Simulation summary

compound; symmetry; system; theory; magnetic moment [Bohr magnetons per atom]; observed
Ag2VGeO5; P4/nmm, tetragonal; -; r2SCAN; 0.11; -
Ca2MnO4; I41/acd; -; PBE+U; 0.00; -
HfCo3Al2; P6/mmm; -; PBEsol; 0.09; -
L10 PtFe; P4/mmm, tetragonal; pressurized to 1.5 GPa; PBEsol; 0.00; PtFe (P4/mmm) at ambient pressure: net moment = 1.7 μB/atom
Fe2CoPd; P4/mmm; -; SCAN; 2.05; -
Ni3Fe; C2/m, monoclinic; (001)-plane biaxial strain: +1%; r2SCAN; 1.26; unstrained Ni3Fe (Cu3Au type, Pm-3m): saturation moment per atom = 1.2 μB (ordered, approximate)
Fe2PtNi9; P4/mmm; +2% biaxial strain in the (001) plane; PBEsol; 0.95; -
V2STe2; P3m1, trigonal; (0001)-plane biaxial strain: -1.2%; PBE; 0.00; -
Co2Ag; I4/mmm, tetragonal; (001)-plane biaxial strain: -3.6%; PBEsol; 1.04; -
MnC2O6; P21/c, monoclinic; AFM, alternating (001) planes; LDA; 0.00; -
VAlO3; R-3, rhombohedral; -; HSE06; 0.40; -
CoF2; P42/mnm, tetragonal; (001)-plane biaxial strain: -4.5%; rSCAN; 0.00; -
Co3Ge2; P-6m2, hexagonal; -; PBE; 0.40; -
Y2Fe15Al2; R-3m, rhombohedral; -; PBE; 1.46; -
Li2V6TlO12; P-3, trigonal; -; PBE+U; 0.43; -
cubic SrMnO3; -; at the lattice parameters of SrVO3; LDA; 0.60; -
Ba2MnFeO6; P4/mmm, tetragonal; -; PBEsol; 0.67; -
CoMnAs2; Pmn21, orthorhombic; pressurized to 12 GPa; LAK; 0.82; -
CaMnBi2; I-4m2, tetragonal; -; PBEsol; 0.00; -
YMnBi2; I4/mmm, tetragonal; (100)-plane biaxial strain: +3%; PBE; 1.00; -
FeB-type MnB; Pnma; at 3 GPa; PBEsol; 0.88; MnB (Pnma) at ambient pressure: saturation moment per atom = 0.9182 μB (powder, magnetometry)
Fe4STe3; I4mm, tetragonal; pressurized to 3 GPa; LDA; 0.88; -
CoPtNi; P3m1, trigonal; -; r2SCAN; 0.98; -
RuRhCo2; Cmmm, orthorhombic; (001)-plane biaxial strain: +0.8%; RPBE; 0.54; -
La3Fe5TiO14; P321, trigonal; -; r2SCAN; 0.22; -
PtCoAl2; P4/mmm, tetragonal; -; SCAN; 0.22; -
Tl4HgVO5; Cmcm; -; PBE+U; 0.00; -
Co2NF; R3m, rhombohedral; -; rev-vdW-DF2; 0.47; -
LaV5O12; R-3m, rhombohedral; -; r2SCAN; 0.22; -
CoCu; Cmmm, orthorhombic; pressurized to 5 GPa; LDA; 0.82; -
BiRuSc2O6; R3, rhombohedral; pressurized to 5 GPa; SCAN; 0.10; -
Ba2CuTeO6; I4/mmm, tetragonal; -; r²SCAN+rVV10; 0.10; -